Simulation summary

formula & space group & case & measured & method & remark & result \\
\hline
Ti-V-W compound TiV$_{5}$W$_{2}$ & I4/mmm & zirconium on the titanium site, 1 out of 4 & - & rev-vdW-DF2 & - & DOS within ~0.4 eV of E$_{F}$ 1.396 states/eV per atom \\
Mo-Fe-Rh-Ni compound MoFeRhNi & I-4m2 & - & - & PET-OMat-S (machine-learned potential) & - & formation energy -0.09 eV per atom \\
Ta-W compound Ta$_{11}$W & Cmmm & (010) surface, 20.8-Å-thick slab & - & HSE & - & computed E$_{gap}$ 0.00 eV \\
palladium platinum telluride PdPt$_{3}$Te$_{8}$ & R-3 & - & - & GGA-PBEsol & doubtful: differences from other cells or methods may come from unequal k-meshes, smearings or other settings & incompressibility 103 GPa \\
vanadium carbide V$_{3}$C & Cmcm & silicon on the carbon site, 1 out of 6 & - & r²SCAN & - & substitution energy E$_{sub}$ 1.30 eV \\
Y-Bi compound Y$_{4}$Bi$_{3}$ & I-43d & cadmium on the bismuth site, 1 out of 12 & - & r2SCAN+rVV10+SOC & doubtful: it includes the strain energy of another functional's geometry & substitution energy E$_{sub}$ 1.48 eV \\
Heusler NbRu$_{2}$Al & - & silicon on the aluminum site, 1 out of 8 & - & r²SCAN & - & DOS within ~0.4 eV of E$_{F}$ 0.292 states/eV per atom \\
magnesium carbide Mg$_{2}$C$_{3}$ & C2/m & (010) surface, 7.0-Å-thick slab & - & r²SCAN & - & IP 4.19 eV \\
GeSSe & P2$_{1}$/c & nanosheet, 2 ML & - & HSE06+D3 & - & cleavage energy E$_{cl}$ 0.18 J m⁻² \\
Ta2VO6 & P42/mnm & Ni substituting for V, 1 in 4 & - & r²SCAN & not the ground state & computed energy of the lowest unoccupied state relative to the highest occupied state 0.000 eV \\
HfSeTe & - & nanosheet & - & r2SCAN+D3(BJ) & - & IP 4.96 eV \\
Mg5HfAg4 & P4/mmm & (110) surface, 6.7 Å film & - & GGA-PBEsol & - & DOS within ~0.2 eV of E$_{F}$ 0.523 states/eV per atom \\
chalcopyrite AgAlS$_{2}$ & I-42d & rhenium on the silver site, 1 out of 8 & AgAlS2 (I-42d): band gap 3.19 eV (the energy of the direct band-edge exciton, at 300 K, by thermoreflectance spectroscopy, on a single crystal) & WC & - & computed max. energy gap near E$_{F}$ 1.054 eV; computed energy of the lowest unoccupied state relative to the highest occupied state 0.223 eV \\
Ti-Zn-Ga compound Ti$_{12}$ZnGa$_{3}$ & P4/mmm & neutral zinc-on-titanium antisite defect (site 2 of 5), 32-atom supercell & - & r²SCAN & - & mean outward NN displacement Δr around the defect -0.035 Å; maximum displacement of a host atom from its unrelaxed position 0.127 Å \\
scandium germanide ScGe$_{2}$ & Cmcm & arsenic on the germanium site (next to 2 Ge and 6 Sc), 1 out of 36 & - & vdW-DF3-opt1 & doubtful: it includes the strain energy of another functional's geometry & substitution energy E$_{sub}$ -0.56 eV \\
BaCa$_{3}$Au$_{2}$O$_{4}$Cl$_{2}$ & Pm & - & - & TM & - & reciprocal of the direction-averaged inverse hole effective mass 2.882 m0; ΔH$_{mix}$ relative to Ba$_{2}$AuO$_{2}$Cl (R-3m) and Ca$_{2}$AuO$_{2}$Cl (R-3m) 25.67 meV atom⁻¹ \\
strontium gallium antimonide Sr$_{3}$GaSb$_{3}$ & P2$_{1}$/c & - & - & r2SCAN+D3(BJ)-ATM & - & formation energy -1.07 eV per atom \\
L21 ScCu$_{2}$Ga & - & - & a = 6.158 Å (diffraction) & r²SCAN & - & lattice parameter a 6.132 Å; density ρ 6.966 g/cm³; average nearest-neighbor distance 2.655 Å; min. internuclear distance 2.655 Å \\
Co$_{2}$GeSi & R3 & zinc on the germanium site (site 2 of 2), 1 out of 8 & - & PBEsol+DMFT & - & largest persistent d-electron local moment in the paramagnet 0.221 μB; maximum equal-time d-shell moment 1.344 μB \\
ZnIn$_{2}$SeS$_{3}$ & Cm & - & - & GGA-PBEsol & - & incompressibility 42 GPa \\
Ga5AlAs4Sb2 & P3m1 & Bi substituting for Sb (next to 4 Ga), 1 in 8 & - & HSE & doubtful: it includes the strain energy of another functional's geometry & substitution energy E$_{sub}$ 0.66 eV \\
Ta-V-Mo compound Ta$_{2}$VMo$_{3}$ & P4/mmm & (101) surface, 6.0-Å-thick slab & - & HSE & - & computed E$_{gap}$ 0.00 eV \\
CaCo$_{2}$SiP & I4mm & (100) surface, 5.7-Å-thick slab & - & v2-sregTM & - & DOS within ~0.2 eV of E$_{F}$ 0.650 states/eV per atom \\
Pu$_{2}$O$_{2}$S & P-3m1 & - & - & PBEsol+SOC & - & magnetic moment 1.85 μ_B/atom \\
Mg-Au-Bi compound MgAu$_{2}$Bi & P4/mmm & (110) surface, 7.3-Å-thick slab & - & r2SCAN+D4 & - & computed E$_{gap}$ 0.00 eV \\
scandium nickel silicide Sc$_{2}$Ni$_{6}$Si & - & thin film exposing the (100) face, approximately 8 Å thick, indexed in the ordered unit cell, with Co on the outermost Ni sites & - & vdW-DF-cx & - & computed E$_{gap}$ 0.00 eV \\
Ba2EuReO6 & Fm-3m & - & - & r²SCAN & not the ground state; doubtful: it includes the strain energy of another functional's geometry & formation energy -2.76 eV per atom \\
Ca-Rh-Al compound CaRhAl$_{5}$ & P4/mmm & lead on the aluminum site (12-fold site), 1 out of 20 & - & r²SCAN & - & substitution energy E$_{sub}$ 0.04 eV \\
Y-Rh-Pd compound Y$_{6}$Rh$_{5}$Pd & Cmmm & (010) surface, 7.2-Å-thick slab & - & GGA-PBEsol & - & γ$_{surf}$ 1.43 J m⁻² \\
Nb-Ta-Mo-W compound Nb$_{2}$TaMo$_{2}$W$_{4}$ & C2/m & - & - & PET-OMat-S (machine-learned potential) & - & transverse sound velocity v$_{t}$ of the polycrystalline aggregate 2.495 km s⁻¹; θ$_{D}$ from the mean sound velocity 326.3 K \\
Nb-W-Mo compound NbW$_{3}$Mo & Fmm2 & (010) surface, 4.5-Å-thick slab & - & r2SCAN+SOC & - & DOS within ~0.2 eV of E$_{F}$ 0.948 states/eV per atom \\
Sc-Fe-Pt compound Sc$_{2}$FePt & P4/mmm & - & - & GGA-PBEsol & - & DOS within ~0.2 eV of E$_{F}$ 0.264 states/eV per atom \\